Calculated properties

crystal & symmetry & system & functional & remark & result & lab value \\
\hline
manganese niobate (MnNb2O6) & No. 136 & on the lattice of MgNb2O6 & hybrid DFT (HSE06) & - & total magnetic moment per atom 0.56 μB per atom & - \\
Sc2YAlO6 & R3 & - & DFT (LDA) & - & E_form -3.80 eV per atom & - \\
Li8WO6 & No. 148 & -3% biaxial strain in the (0001) plane & DFT (r2SCAN) & - & theoretical VBM–CBM gap 0.00 eV & - \\
PbHfS3 & No. 62 & - & PET-OMat-S (machine-learned potential) & - & volume per atom 24.8 A^3/atom & volume = 23.40 Å³/atom (diffraction) \\
TbNiSb & No. 216 & on the lattice of ScNiSb & DFT-PBE & - & total magnetic moment per atom 2.00 μB per atom & - \\
Hf2ZrSiO8 & No. 25 & - & DFT-PBE & - & D_calc 7.688 g cm⁻³; avg. NN distance r_NN 1.985 Å; unit-cell edge length a 3.476 Å; length of lattice vector b 3.507 Å; c-axis lattice parameter 10.71 Å; average of the 4 shortest interatomic distances from the Si site 1.913 Å & - \\
In2SbAs & No. 25 & - & DFT (r2SCAN) & doubtful: it includes the strain energy of another functional's geometry & E_form -0.29 eV per atom & - \\
Ti3Mo & Fm-3m & - & DFT (r2SCAN) & doubtful & density of electronic states g(E) within roughly 0.2 eV on either side of the Fermi level 1.309 states/eV per atom; Fermi velocity averaged over the Fermi surface 3.784 10⁵ m/s; spin polarization near E_F 20.57 %; maximum site-projected spin moment 1.062 Bohr magnetons & - \\
perovskite Sc3AlN & - & - & DFT-PBE & - & density of electronic states g(E) within roughly 0.2 eV on either side of the Fermi level 0.479 states/eV per atom; G_Hill 86.02 GPa; aggregate Young's modulus Y (VRH) 204.4 GPa; elastic stiffness constant C11 226.0 GPa; elastic stiffness constant C12 50.81 GPa; elastic stiffness constant C44 85.00 GPa & Young's modulus = 249 GPa (cubic) \\
BiSb3Se2Te4 & - & isolated sheet, +1% uniaxial strain along a shortest lattice vector & HSE06@PBE & - & electron affinity χ 4.21 eV & - \\
W2Se3S & - & isolated sheet, -1% biaxial strain in its plane & PET-OMAD-S (machine-learned potential) & - & lowest ω_opt(Γ) (< 0 if imaginary) 99.03 cm^-1 & - \\
Ag & Fm-3m & - & DFT-PBEsol & - & density of electronic states g(E) within roughly 0.2 eV on either side of the Fermi level 0.262 states/eV per atom; Fermi velocity averaged over the Fermi surface 14.22 10⁵ m/s; G_Hill 35.21 GPa; aggregate Young's modulus Y (VRH) 96.13 GPa; elastic stiffness constant C11 143.7 GPa; elastic stiffness constant C12 106.3 GPa & shear modulus = 30.3 GPa (fcc), Young's modulus = 80 GPa (fcc), C11 = 122.2 GPa (fcc, single crystal, 298 K), C12 = 93.4 GPa (A1, single crystal, 298 K, adiabatic) \\